Task: estimate the r²SCAN+rVV10 result for Ca2Sn2S5 (space group #36).
Answer: first-order pressure coefficient of the electronic gap -487 meV/GPa, calculated band gap volume deformation potential 9.05 eV, calculated volume deformation potential of the minimum direct band gap 6.71 eV and hydrostatic bulk modulus 18.6 GPa

Q: What does r2SCAN give for Sr3Sc2O6 (space group #139)?
A: The first-order pressure coefficient of the electronic gap is 14.4 meV/GPa, the calculated band gap volume deformation potential is -1.62 eV, the calculated volume deformation potential of the minimum direct band gap is -1.62 eV and the hydrostatic bulk modulus is 113 GPa.

Q: What does r²SCAN+rVV10 give for ScAlSe3 (space group #62)?
A: The first-order pressure coefficient of the electronic gap is 5.0 meV/GPa, the calculated band gap volume deformation potential is -0.17 eV, the calculated volume deformation potential of the minimum direct band gap is 1.07 eV and the hydrostatic bulk modulus is 34.4 GPa.

Q: What does r2SCAN give for Mg4V2O9 (space group #165)?
A: The first-order pressure coefficient of the electronic gap is 9.4 meV/GPa, the calculated band gap volume deformation potential is -1.59 eV, the calculated volume deformation potential of the minimum direct band gap is -1.97 eV and the hydrostatic bulk modulus is 169 GPa.

Q: What does r2SCAN give for Na3MoO3N (space group #31)?
A: The first-order pressure coefficient of the electronic gap is 84.9 meV/GPa, the calculated band gap volume deformation potential is -3.67 eV, the calculated volume deformation potential of the minimum direct band gap is -1.31 eV and the hydrostatic bulk modulus is 43.3 GPa.

Task: estimate the r²SCAN+rVV10 result for C13H12AgN3S2 (space group P-1).
Answer: first-order pressure coefficient of the electronic gap -52.8 meV/GPa, calculated band gap volume deformation potential 0.68 eV, calculated volume deformation potential of the minimum direct band gap 0.34 eV and hydrostatic bulk modulus 12.8 GPa

Q: What does r2SCAN give for Ca2HgO2Br2 (space group #12)?
A: The first-order pressure coefficient of the electronic gap is 77.0 meV/GPa, the calculated band gap volume deformation potential is -3.47 eV and the hydrostatic bulk modulus is 45.1 GPa.

Q: What does r²SCAN+U give for Co2FeO4 (iron cobaltite) (space group #74)?
A: The first-order pressure coefficient of the electronic gap is -11.4 meV/GPa, the calculated band gap volume deformation potential is 2.13 eV, the calculated volume deformation potential of the minimum direct band gap is 1.58 eV, the d ln μ/d ln V of the magnetic moment μ is 0.87 and the hydrostatic bulk modulus is 186 GPa.

Task: estimate the r²SCAN+rVV10 result for KLiTe (space group P4/nmm).
Answer: first-order pressure coefficient of the electronic gap 184 meV/GPa, calculated band gap volume deformation potential -4.12 eV, calculated volume deformation potential of the minimum direct band gap -4.12 eV and hydrostatic bulk modulus 22.4 GPa

Q: What does r²SCAN+U give for CaNi2O3(O2) (space group #59)?
A: The first-order pressure coefficient of the electronic gap is 41.1 meV/GPa, the calculated band gap volume deformation potential is -3.88 eV, the calculated volume deformation potential of the minimum direct band gap is -3.88 eV, the d ln μ/d ln V of the magnetic moment μ is 0.85 and the hydrostatic bulk modulus is 94.5 GPa.

Task: estimate the r²SCAN+U result for BaMgVF7 (space group #14).
Answer: first-order pressure coefficient of the electronic gap -6.3 meV/GPa, calculated band gap volume deformation potential 0.39 eV, calculated volume deformation potential of the minimum direct band gap 0.39 eV, d ln μ/d ln V of the magnetic moment μ 0.02 and hydrostatic bulk modulus 62.1 GPa

Q: What does r²SCAN+rVV10 give for BaCu2GeSe4 (space group I222)?
A: The first-order pressure coefficient of the electronic gap is -114 meV/GPa, the calculated band gap volume deformation potential is 3.60 eV, the calculated volume deformation potential of the minimum direct band gap is 3.60 eV and the hydrostatic bulk modulus is 31.6 GPa.

Task: estimate the r2SCAN result for Ba3P6O6N8 (space group #147).
Answer: first-order pressure coefficient of the electronic gap 27.0 meV/GPa, calculated band gap volume deformation potential -2.50 eV, calculated volume deformation potential of the minimum direct band gap -4.02 eV and hydrostatic bulk modulus 92.5 GPa

Task: estimate the r²SCAN+rVV10 result for Nd4S3Br6 (space group #15) (remark: 4f levels left out).
Answer: first-order pressure coefficient of the electronic gap -34.0 meV/GPa, calculated band gap volume deformation potential 1.74 eV, calculated volume deformation potential of the minimum direct band gap 1.73 eV and hydrostatic bulk modulus 51.2 GPa

Q: What does r2SCAN give for BaSi2O2N2 (space group Pbcn)?
A: The first-order pressure coefficient of the electronic gap is 16.7 meV/GPa, the calculated band gap volume deformation potential is -1.71 eV, the calculated volume deformation potential of the minimum direct band gap is -1.71 eV and the hydrostatic bulk modulus is 102 GPa.

Task: estimate the r²SCAN+rVV10 result for C16H28N2O5 (space group #1).
Answer: first-order pressure coefficient of the electronic gap -61.2 meV/GPa, calculated band gap volume deformation potential 0.75 eV, calculated volume deformation potential of the minimum direct band gap 0.91 eV and hydrostatic bulk modulus 12.2 GPa

Task: estimate the r2SCAN result for Li2HfTeO6 (space group #146).
Answer: first-order pressure coefficient of the electronic gap 40.1 meV/GPa, calculated band gap volume deformation potential -5.56 eV, calculated volume deformation potential of the minimum direct band gap -6.47 eV and hydrostatic bulk modulus 138 GPa

Task: estimate the r²SCAN+rVV10 result for C7H6N4Zn (space group #15).
Answer: first-order pressure coefficient of the electronic gap -207 meV/GPa, calculated band gap volume deformation potential 3.18 eV, calculated volume deformation potential of the minimum direct band gap 3.08 eV and hydrostatic bulk modulus 15.3 GPa

Q: What does r2SCAN give for SrSbO3 (space group #14)?
A: The first-order pressure coefficient of the electronic gap is 0.8 meV/GPa, the calculated band gap volume deformation potential is -0.10 eV, the calculated volume deformation potential of the minimum direct band gap is -0.07 eV and the hydrostatic bulk modulus is 139 GPa.

Q: What does r2SCAN give for Ba2P2TeO9 (space group P-1)?
A: The first-order pressure coefficient of the electronic gap is 3.3 meV/GPa, the calculated band gap volume deformation potential is -0.18 eV, the calculated volume deformation potential of the minimum direct band gap is -0.05 eV and the hydrostatic bulk modulus is 53.5 GPa.

Task: estimate the r2SCAN result for Nb2Co2GaBi (space group #122).
Answer: first-order pressure coefficient of the electronic gap 4.6 meV/GPa, calculated band gap volume deformation potential -0.76 eV, calculated volume deformation potential of the minimum direct band gap -0.76 eV and hydrostatic bulk modulus 163 GPa

Q: What does r2SCAN give for HfNiSi (space group #216)?
A: The first-order pressure coefficient of the electronic gap is 7.9 meV/GPa, the calculated band gap volume deformation potential is -1.31 eV, the calculated volume deformation potential of the minimum direct band gap is 0.72 eV and the hydrostatic bulk modulus is 166 GPa.

Task: estimate the r2SCAN result for Mg6Sn2Ge (space group Immm).
Answer: first-order pressure coefficient of the electronic gap -10.8 meV/GPa, calculated band gap volume deformation potential 0.53 eV, calculated volume deformation potential of the minimum direct band gap -0.06 eV and hydrostatic bulk modulus 48.9 GPa

Q: What does r2SCAN give for La3Y2Ga3O12 (space group Ia-3d)?
A: The first-order pressure coefficient of the electronic gap is 23.8 meV/GPa, the calculated band gap volume deformation potential is -3.35 eV, the calculated volume deformation potential of the minimum direct band gap is -3.35 eV and the hydrostatic bulk modulus is 141 GPa.

In the lab, ZnCr2S4 (Fd-3m) shows a bulk modulus of 96 GPa (300 K, synchrotron powder XRD in a diamond anvil cell with helium).
Q: What does r2SCAN give for spinel ZnCr2S4 (space group Fd-3m)?
A: The first-order pressure coefficient of the electronic gap is -38.7 meV/GPa, the calculated band gap volume deformation potential is 3.73 eV, the calculated volume deformation potential of the minimum direct band gap is 3.51 eV, the d ln μ/d ln V of the magnetic moment μ is 0.37 and the hydrostatic bulk modulus is 96.3 GPa.

Task: estimate the r2SCAN result for CsCN7 (space group P212121).
Answer: first-order pressure coefficient of the electronic gap -97.5 meV/GPa, calculated band gap volume deformation potential 1.06 eV, calculated volume deformation potential of the minimum direct band gap 0.68 eV and hydrostatic bulk modulus 10.8 GPa

Q: What does r2SCAN give for BaMnRhO6 (space group #149)?
A: The first-order pressure coefficient of the electronic gap is -12.0 meV/GPa, the calculated band gap volume deformation potential is 1.16 eV, the calculated volume deformation potential of the minimum direct band gap is 0.77 eV, the d ln μ/d ln V of the magnetic moment μ is 0.38 and the hydrostatic bulk modulus is 96.2 GPa.

Task: estimate the r2SCAN result for Cu3TaSe2S2 (space group #35).
Answer: first-order pressure coefficient of the electronic gap -15.7 meV/GPa, calculated band gap volume deformation potential 0.64 eV, calculated volume deformation potential of the minimum direct band gap 0.96 eV and hydrostatic bulk modulus 40.4 GPa

Q: What does r2SCAN give for pyrochlore scandium disilicate?
A: The first-order pressure coefficient of the electronic gap is 13.2 meV/GPa, the calculated band gap volume deformation potential is -3.54 eV, the calculated volume deformation potential of the minimum direct band gap is -3.64 eV and the hydrostatic bulk modulus is 267 GPa.

Q: What does r2SCAN give for Zr3GeO8 (space group I-42m)?
A: The first-order pressure coefficient of the electronic gap is 8.2 meV/GPa, the calculated band gap volume deformation potential is -1.77 eV, the calculated volume deformation potential of the minimum direct band gap is -3.28 eV and the hydrostatic bulk modulus is 217 GPa.

Task: estimate the r2SCAN result for NaSr3TaO6 (space group #167).
Answer: first-order pressure coefficient of the electronic gap 8.4 meV/GPa, calculated band gap volume deformation potential -0.86 eV, calculated volume deformation potential of the minimum direct band gap -0.86 eV and hydrostatic bulk modulus 102 GPa

Task: estimate the r²SCAN+rVV10 result for SrLaAgS3 (space group C2/m).
Answer: first-order pressure coefficient of the electronic gap -55.3 meV/GPa, calculated band gap volume deformation potential 3.22 eV, calculated volume deformation potential of the minimum direct band gap 3.18 eV and hydrostatic bulk modulus 58.2 GPa